Computed values

We ran r²SCAN on MnCoLiO4 in #74 and found that its crystal density is 4.76 g/cm^3, its E_compound − E_competing phases is -36 meV/atom and its crystal binding energy relative to isolated atoms is 4.91 eV atom⁻¹.
When GdFeO3-type barium zirconium sulfide is calculated with r²SCAN+rVV10, the G is 36 GPa and the elastic modulus is 95 GPa. Experimentally, BaZrS3 (Pnma) has a Young's modulus of 84.2 GPa (single crystal, nanoindentation).
When RaSe2S in P-421m is calculated with r²SCAN+rVV10, the crystal density is 5.91 g/cm^3, the E_compound − E_competing phases is 52 meV/atom and the crystal binding energy relative to isolated atoms is 3.70 eV atom⁻¹.
We ran r²SCAN on a (10-11)-oriented surface of VSc6O12 in #148 and found that its surface energy γ is 1.0 J/m².
We ran r²SCAN on a (100)-oriented surface of copper tantalum telluride (Cu3TaTe4) in #215 and found that its ionization potential is 4.5 eV.
When cadmium orthosilicate (Cd2SiO4) in #62 is calculated with r²SCAN, the ΔH_f is -2.0 eV atom⁻¹.
When a (11-20)-oriented surface of Ga3Zr5C in #193 is calculated with r²SCAN, the E_vac − E_F is 4.4 eV.
When Mo3Y2Si4 in #62 is calculated with r²SCAN, the G is 107 GPa and the elastic modulus is 262 GPa.
We ran r²SCAN+rVV10 on Bi2O6S in #15 and found that its bulk modulus K is 110 GPa.
We ran r²SCAN on interstitial B in Ru2Ge3 in #60 and found that its V(host + one B atom) − V(host) is 5.0 Å³ and its net spin moment change of the simulation cell after inserting one boron atom is 0.00 μB.
We ran r²SCAN+rVV10 on Sc3GaO in Pm-3m and found that its crystal density is 4.53 g/cm^3, its E_compound − E_competing phases is -36 meV/atom, its crystal binding energy relative to isolated atoms is 5.38 eV atom⁻¹ and its density of states at the Fermi level is 0.57 per eV per atom.
We ran r²SCANh on TiLaSbO6 in #149 and found that its mean atomic volume is 14 A^3/atom.
We ran r²SCAN on RbNaZnP2O7 in P21/c and found that its crystal density is 3.30 g/cm^3, its E_compound − E_competing phases is -17 meV/atom and its crystal binding energy relative to isolated atoms is 4.87 eV atom⁻¹.
When ZnMg5O6 in #12 is calculated with r²SCAN, the net spin moment is 0.0 Bohr magnetons per atom.
We ran HSE on Ba2MgB2O6 in #166 and found that its net spin moment is 0.0 Bohr magnetons per atom.
We ran r²SCAN on a dilute solid solution of osmium in GaTa2N in #194 and found that its Os solution energy E_sol is 0.98 eV, its dissolution energy of osmium at saturation is 1.82 eV and its Os impurity relaxation volume Ω_rel is 1.7 Å³.